Crystal & Space group & Case & Functional & Remark & Result & measured \\
\hline
V6InSb & Pm-3 & - & PBEsol+DMFT & - & calculated E$_{g}$ 0.00 eV & - \\
PdSn2 & Fm-3m & - & PBEsol & - & volume per atom 22.3 A^3/atom & PdSn2 (I41/acd): volume = 21.37 Å³/atom (diffraction) \\
tetragonal lanthanum oxide fluoride & - & - & SCAN+rVV10 & - & volume per atom 15.9 A^3/atom & volume = 16.32 Å³/atom (diffraction) \\
BeCu$_{2}$Br$_{2}$Cl$_{2}$ & Fmm2 & - & LDA & - & orientationally averaged effective hole mass (harmonic average) 1.300 m0 & - \\
tetragonal palladous oxide & - & - & optB86b-vdW & - & calculated E$_{g}$ 0.00 eV & band gap = 1.0 eV \\
MgInAlTe$_{4}$ & I$\bar{4}$ & - & HISS+SOC & - & Debye temperature from elastic constants 182.6 K & - \\
CaZn$_{2}$PI$_{3}$ & Pm & - & PBEsol & - & orientationally averaged effective hole mass (harmonic average) 0.747 m0; Voigt–Reuss–Hill shear modulus 5.86 GPa; Hill-averaged Young's modulus 15.17 GPa; Hill-averaged Poisson ratio 0.295; longitudinal sound velocity v$_{l}$ (polycrystalline) 2.167 km s⁻¹ & - \\
Hf$_{2}$NbAg & P4/mmm & - & r²SCAN-L & - & volume per atom 19.9 A^3/atom & - \\
V$_{4}$FeMo$_{3}$ & Fmmm & - & HSE06 & - & density of states within about 0.2 eV of the Fermi energy 0.481 states/eV per atom; Voigt–Reuss–Hill shear modulus 100.6 GPa; Hill-averaged Young's modulus 265.9 GPa; Hill-averaged Poisson ratio 0.322; longitudinal sound velocity v$_{l}$ (polycrystalline) 6.748 km s⁻¹; shear sound speed (polycrystalline) 3.456 km s⁻¹ & - \\
Fe$_{3}$Pt$_{3}$Sb$_{2}$As & P$\bar{6}$ & - & HSE06 & - & density of states within about 0.2 eV of the Fermi energy 0.329 states/eV per atom; degree of spin polarisation around E$_{F}$ -1.41 %; largest single-site spin moment (m$_{max}$) 3.150 μ_B & - \\
Ti3Co2Cu & P4/mmm & +3% biaxial strain in the (001) plane & LDA & - & magnetization M 0.00 μB per atom & - \\
RbNaBr$_{2}$ & P4/nmm & - & PET-MAD-S 1.6 (machine-learned potential) & doubtful: the cell is unstable against strain in DFT & elastic stiffness c11 -115.3 GPa; elastic stiffness c12 151.6 GPa; elastic stiffness c13 4.96 GPa; elastic stiffness c33 25.12 GPa; elastic stiffness c44 2.61 GPa & - \\
BeCdO$_{2}$ & I$\bar{4}$2d & -1% uniaxial strain along [100] & MACE-MPA-0 (machine-learned potential) & - & elastic strain energy 0.427 meV atom⁻¹; uniaxial stress (tension positive) -1.252 GPa & - \\
SrPt$_{2}$Hg$_{3}$ & P6/mmm & on the lattice of SrPt2Zn3 & HSE06 & - & lowest ω$_{opt}$(Γ) (< 0 if imaginary) -40.56 1/cm & - \\
In6P5As & Pmm2 & - & r2SCAN & - & electron band mass 0.06 m0 & - \\
CN & Pnnm & - & PBEsol & without LO-TO splitting & top zone-centre optical mode 1328 1/cm & CN (Pbca): highest zone-centre phonon = 2340 cm⁻¹ (20 K, Raman spectroscopy) \\
Ga$_{2}$AlBP$_{4}$ & Amm2 & - & PBEsol & doubtful & static relative permittivity 12.2 & - \\
PdCo8 & I4/mmm & +2% biaxial strain in the (001) plane & r2SCAN & - & magnetization M 1.71 μB per atom & - \\
Zn$_{3}$S$_{2}$Te & I$\bar{4}$m2 & +2.4% biaxial strain in the (001) plane & HSE06 & - & calculated E$_{g}$ 2.19 eV & - \\
Rb$_{2}$MgSiS$_{4}$ & I$\bar{4}$2m & - & r²SCAN+D3(BJ)-ATM+SOC & doubtful & electron band mass 0.63 m0 & - \\
aluminium antimonide (AlSb) & P6$_{3}$/mmc & -1% biaxial strain in the (0001) plane & LDA & - & density of states within about 0.2 eV of the Fermi energy 0.386 states/eV per atom; ⟨v$_{F}$⟩ 7.682 10⁵ m/s; direction-averaged in-plane stress σ$_{ip}$ (positive for tension) -0.760 GPa & - \\
Ga3BN4 & P-43m & - & LDA & - & volume per atom 9.8 A^3/atom & - \\
Co$_{3}$GaAl$_{2}$ & P4/mmm & - & rSCAN & - & density of states within about 0.2 eV of the Fermi energy 0.472 states/eV per atom & - \\
titanium(III) nitride (TiN) & P$\bar{6}$m2 & - & LDA & without LO-TO splitting & top zone-centre optical mode 545 1/cm & - \\
NiAuCu$_{2}$ & R3m & - & AM05 & doubtful: it includes the strain energy of another functional's geometry & ΔH$_{f}$ 0.11 eV/atom & - \\
CuZn$_{2}$Ga & P4/mmm & - & HSE06 & - & ΔH$_{f}$ -0.03 eV/atom & - \\
CaCu$_{2}$Sn$_{2}$ & C2/m & on the lattice of SrCu2Sn2 & PBEsol & - & calculated E$_{g}$ 0.00 eV & - \\
Hf$_{2}$Al & P$\bar{6}$2m & - & PET-MAD-S 1.6 (machine-learned potential) & without LO-TO splitting & top zone-centre optical mode 336 1/cm & - \\
hexagonal trinickel nitride & - & +2.4% biaxial strain in the (10-10) plane & PET-OMAD-S (machine-learned potential) & - & volume per atom 9.7 A^3/atom & - \\
MgCdZn$_{2}$O$_{4}$ & Cmmm & +1.5% shear strain between [010] and [001] & DD-RSH-CAM & doubtful: differences from other cells or methods may come from unequal k-meshes, smearings or other settings & calculated E$_{g}$ 3.50 eV & - \\
HfTi$_{2}$Fe$_{3}$Al$_{6}$ & Imm2 & - & PBEsol & doubtful & orientationally averaged effective hole mass (harmonic average) 0.825 m0 & - \\
LaPtNAs & P4/nmm & - & r2SCAN & - & ΔH$_{f}$ -0.89 eV/atom & - \\